DFT results

CsScO2 (P63/mmc) | r2SCAN meta-GGA | density 5.40 g/cm³ | cohesive energy 5.40 eV/atom
body-centered tetragonal ZnO | r2SCAN meta-GGA | formation energy -1.6 eV/atom; vs observed: ZnO (zincite, P63mc): formation enthalpy -348.28 kJ/mol (298 K)
ZnGaIO₆ (P321) | r²SCAN+rVV10 | formation energy -1.2 eV/atom
HgCd₃O₂F₄ (Ibca) | r²SCAN+rVV10 | volume 15 Å³/atom
Bi₃AsO₆ (P1̄) | r2SCAN meta-GGA | mean surface energy of the equilibrium shape 0.23 J/m² | share of the equilibrium shape on its main form of face 30 % | flatness of the equilibrium shape 1.48 | sphericity of the equilibrium shape 0.74
cubic MgZrF₆ | HSEsol | net magnetic moment 0.0 μB/atom
GaSi₂O₄(AsO₄) (P3₂) | HSE06 hybrid DFT | theoretical band gap 5.5 eV
Ag₁₁Mo(PO₄)₄ (I4̄) | HSE06 hybrid DFT | theoretical band gap 0.0 eV
SnO(SO₄) (C2/c) | HSE06 with spin-orbit coupling where it matters, over all directions | mean electron effective mass 0.61 m_e
ZnNiMn₃O₈ (R3̄m) | r²SCAN+U | density 4.90 g/cm³ | energy above competing phases 72 meV/atom
Ba3ZnO (Pnma) | r2SCAN meta-GGA | volume 32 Å³/atom
Sb₂SiO₅ (P2₁/c), (100) slab | r2SCAN meta-GGA | surface energy 0.0 J/m2
GeSi₃ (I4̄2d) | HSE06 hybrid DFT | volume 21 Å³/atom
ZrSeS (P-3m1) | r2SCAN meta-GGA | net magnetic moment 0.0 μB/atom
Li₂B₆C₁₅N₃ (P6̄2m) | r2SCAN meta-GGA | volume 10 Å³/atom
TaO(PO₄) (Pnma) | r2SCAN meta-GGA | volume 13 Å³/atom; vs observed: TaO(PO4) (P21/c): volume 14.08 Å³/atom (diffraction)
Nb₃Al₃C (Fd3̄m) | r2SCAN meta-GGA | density 6.02 g/cm³ | energy above competing phases 34 meV/atom | cohesive energy 5.89 eV/atom | states at Fermi level 0.39 per eV per atom
Mg₅Ag₉ (Cm) | r2SCAN meta-GGA | volume 18 Å³/atom
Os₂Ga₅Si (Cmm2) | r2SCAN meta-GGA | net magnetic moment 0.0 μB/atom
NbCuSi (Pnma), Oᵢ center | r2SCAN meta-GGA | binding energy of one added O atom 0.60 eV | volume that one added O atom takes up 9.3 Å³ | change of the cell's net moment with one O atom added 0.00 μB
HoGa3 (Pm-3m) | HSE06 hybrid DFT (remark: 4f moments left out) | net magnetic moment 0.0 μB/atom
YSb₃O₆ (R3̄) | HSE06 hybrid DFT | volume 17 Å³/atom
ErCuO₂ (R3̄m) | HSE06 hybrid DFT | density 7.32 g/cm³ | energy above competing phases -10 meV/atom
Te₂O₅ (P2₁) | HSE06 hybrid DFT | theoretical least direct gap 3.42 eV | theoretical band gap with spin-orbit coupling 3.21 eV